How well do first-principles methods describe Ag3Sn2Si3P6 (I-43m)?

Volume
- lab: 19.60 Å³/atom (diffraction)
- calculated, r²SCAN+rVV10: 19.87 Å³/atom
- calculated, r²SCANh: 20.11 Å³/atom
- calculated, DFT-r2SCAN: 20.13 Å³/atom
- calculated, HSEsol: 19.53 Å³/atom